DFT results

Compound; Symmetry; System; Functional; Result; experiment
KTaO₃; No. 65; -; DSH; calculated lowest direct band-gap energy E_dir 5.139 eV; KTaO3 (Pm-3m): smallest direct gap = 4.15 eV (295 K, spectroscopic ellipsometry)
ordered Ba₀.₂₅Ca₀.₇₅Se; No. 123; external pressure of 2 GPa; HSE; calculated lowest direct band-gap energy E_dir 2.772 eV; -
Na₃Cd₂Cl₇; No. 139; -; BLYP; calculated lowest direct band-gap energy E_dir 2.574 eV; -
ordered Mg₀.₅Zn₀.₅O; No. 65; +0.75% (001) biaxial strain; r2SCAN0; calculated lowest direct band-gap energy E_dir 4.823 eV; Mg0.5Zn0.5O (alloy, P63mc): band gap = 4.5 eV (film)
AgAuCl₄; No. 15; +2% equibiaxial strain in (001), other strain components zero; r2SCAN+D3(BJ)-ATM+SOC; calculated lowest direct band-gap energy E_dir 0.914 eV; -
Al₃NP₂; No. 156; -1% (0001) biaxial strain; B3PW91; calculated lowest direct band-gap energy E_dir 1.275 eV; -
GaAlAsSb; No. 26; +1% equibiaxial strain in (100), other strain components zero; r²SCAN; calculated lowest direct band-gap energy E_dir 0.472 eV; -
HfSi5C6; R3; -1.5% biaxial strain in the (0001) plane; HSE; calculated lowest direct band-gap energy E_dir 2.984 eV; -
AcSBr; P4/nmm; -1.2% uniaxial strain along [001]; r2SCANh; "calculated lowest direct band-gap energy E_dir 4.499 eV; total energy per atom referenced to zero strain 1.201 meV atom⁻¹; σ_uniaxial (tensile > 0) -0.955 GPa"; -
Bi2In2S5O; P1; -0.75% biaxial strain in the (010) plane; mTASK; calculated lowest direct band-gap energy E_dir 2.661 eV; -
BeGaAlTe4; I-4; -; HSE; calculated lowest direct band-gap energy E_dir 2.412 eV; -
SrB2SiS6; P1; on the lattice of BaB2SiS6; HSE; calculated lowest direct band-gap energy E_dir 3.985 eV; -
SrHfF₆; No. 166; -; GGA-PBEsol; calculated lowest direct band-gap energy E_dir 6.701 eV; -
PbBe₄SSe₄; No. 119; -; HSE; calculated lowest direct band-gap energy E_dir 1.498 eV; -
ZnAlPS; R3m; -1% biaxial strain in the (10-10) plane; PBEsol+U; calculated lowest direct band-gap energy E_dir 2.094 eV; -
Mg₂CdZnTe₄; No. 25; sheared by +2.25% between the [010] and [100] axes; GW (G0W0 from HSE06); calculated lowest direct band-gap energy E_dir 2.849 eV; -
Na2Bi2O2SSe; P4mm; -1.5% uniaxial strain along [001]; DD-RSH-CAM; calculated lowest direct band-gap energy E_dir 2.304 eV; -
CuAgS₄O₁₀; No. 2; fixed CuAgSe₄O₁₀ cell; HISS; "calculated lowest direct band-gap energy E_dir 1.673 eV; largest local magnetic moment (spin contribution) 0.754 Bohr magnetons"; -
RbBeP; P63/mmc; on the lattice of KBeP; TPSS; calculated lowest direct band-gap energy E_dir 1.298 eV; -
Cs4RbCuO2Te; P4/mmm; on the lattice of Cs4RbCuO2Se; DD-r2SCANH+SOC; calculated lowest direct band-gap energy E_dir 3.146 eV; -
BaSrTe₂O₆; No. 148; -; HSE; "calculated lowest direct band-gap energy E_dir 5.041 eV; orientationally averaged effective hole mass (harmonic average) 2.114 m_0; Hill shear modulus 21.10 GPa; Young's modulus (Voigt–Reuss–Hill average) 54.97 GPa; stiffness matrix element C11 99.28 GPa; stiffness matrix element C12 39.65 GPa"; -
Cs2SrOsO6; Fm-3m; on the lattice of Rb2SrOsO6; DD-r2SCANH; calculated lowest direct band-gap energy E_dir 3.021 eV; -
orthorhombic tridymite (SiO₂); No. 20; +2% (100) biaxial strain; HSE; "calculated lowest direct band-gap energy E_dir 7.245 eV; total energy per atom referenced to zero strain 3.562 meV atom⁻¹; ⟨σ∥⟩ (tension positive) 1.777 GPa"; unstrained SiO2 (P42/mnm): optical gap = 8.75 eV (single crystal, 290 K, optical absorption threshold)
RbSnAlF₆; No. 1; -; HSE; calculated lowest direct band-gap energy E_dir 6.196 eV; -